DFT results

Li(H2Se)(SeH) in C2/m / r2SCAN+rVV10 / electron effective mass for density of states calculations 0.45 mₑ / minimum directional electron effective mass 0.34 mₑ / heaviest principal electron mass 0.62 mₑ / energy of the next band above the CBM at the same k-point, relative to the CBM 0.52 eV / DOS effective mass m_d* for holes 5.67 mₑ / hole effective mass in the lightest direction 0.85 mₑ
sodium bismuth sulfide (NaBiS₂) in Cccm / r2SCAN+rVV10 / enthalpy of formation -0.88 eV/atom
KNa(IO₃)₂ in Pc / DD-r2SCANH with spin-orbit coupling / calculated energy gap 5.34 eV
lead metavanadate (PbV₂O₆) in C2/m / r2SCAN / enthalpy of formation -2.29 eV/atom; vs expt.: PbV2O6 (Pnma): formation enthalpy = -1842 kJ/mol, or -2.121 eV/atom (room-temperature solution calorimetry)
CoPdBe₂ in P4/mmm / r2SCAN / mass per unit volume 7.80 g cm⁻³ / ΔE vs. competing phases 1 meV atom⁻¹ / E_coh 4.50 eV/atom / N(E_F) 0.28 per eV per atom
sodium metasilicate (Na₂SiO₃) in Cmc2₁ / HSE06 / calculated energy gap 5.75 eV
gamma-potassium nitrate / HSE06, on the structure from r2SCAN, of the electrons alone / refractive index from the HSE06 hybrid functional 1.462 / HSE06 birefringence 0.197; vs expt.: KNO3 (Pnma): refractive index = 1.335 (at 589 nm, lower of two listed indices); KNO3 (niter, Pnma): size of the birefringence = 0.172 (single crystal, at 589 nm)
Ti₂Pd₃Pt₃ in R-3m / r2SCAN / volume 14.9 Å³ per atom
Pt₂ZnAl₂Si in P-4m2 / r2SCAN / net spin moment 0.00 μB per atom
KBa₂AgO₄ in P4/mmm / G₀W₀@r2SCAN / calculated minimum direct gap minus fundamental gap from G0W0, excluding exciton binding 0.11 eV
Ca₂Zr₂S₅ in P-3m1 / PBE / net spin moment 0.00 μB per atom
AtCl₄ in I4₁/amd / r2SCAN+rVV10 / enthalpy of formation -0.40 eV/atom
Rb2NiBr6 in I4/mmm / r2SCAN+rVV10 / net spin moment 0.00 μB per atom
LaCuGeTe3 in Cmcm / r2SCAN+rVV10 / enthalpy of formation -0.78 eV/atom
Ga₄GeS₄ in I-4 / r2SCAN+rVV10 / mass per unit volume 4.06 g cm⁻³ / ΔE vs. competing phases 29 meV atom⁻¹ / E_coh 3.83 eV/atom
Mg₂Ni₃P in R-3m / r2SCAN / net spin moment 0.00 μB per atom
YHg₃ in Pm-3m / r2SCAN / mass per unit volume 12.02 g cm⁻³ / E_coh 1.76 eV/atom / N(E_F) 0.837 per eV per atom
SrRhAl₄Si₂ in P4/mmm / PBEsol / room-temperature resistivity 24.2 μΩ-cm
Li2MnBr6 in P-31m / r2SCAN+U / mass per unit volume 4.13 g cm⁻³ / ΔE vs. competing phases 175 meV atom⁻¹ / N(E_F) 0.74 per eV per atom
BiInSe₂ in R-3m / r2SCAN+rVV10 / volume 28.1 Å³ per atom
YBi2O4I in P4/mmm / r2SCAN+D4, averaged at 300 K / average hole effective mass 0.81 mₑ
paraelectric SbSI in Pnma / r2SCAN+rVV10 / net spin moment 0.00 μB per atom
TaIr₂B₂ in Cc / r2SCAN, from the Fermi surface / average unscreened plasma frequency 2.58 eV
BiScF₆ in R-3 / HSE06 / calculated E_g^dir 6.88 eV